Formula; Space group; Functional; Remark; Energy of formation [eV per atom]; observed
TiP-type HfP; #194; DFT-r2SCAN; -; -1.44; -
Sn3N4; #159; DFT-r2SCAN; doubtful: it includes the strain energy of another functional's geometry; 0.21; -
Zn4CdMgO6; #143; DFT (LDA); doubtful: it includes the strain energy of another functional's geometry; -1.80; -
Mg2Si; #225; DFT-PBEsol; -; -0.15; formation enthalpy = -67 kJ/mol, or -0.23 eV/atom
HgCd2Mg2SSe4; #6; PET-OMAD-S (machine-learned potential); -; -0.77; -
CuSe2; Pnnm; DFT-PBEsol; doubtful: it includes the strain energy of another functional's geometry; -0.10; formation enthalpy = -43.1 kJ/mol (at 298 K, by calorimetry)
AlCuCo; #107; PET-OMat-S (machine-learned potential); -; -0.21; -
B20 CoGe; #198; SevenNet-l3i5+D3(BJ) (machine-learned potential); -; -0.33; -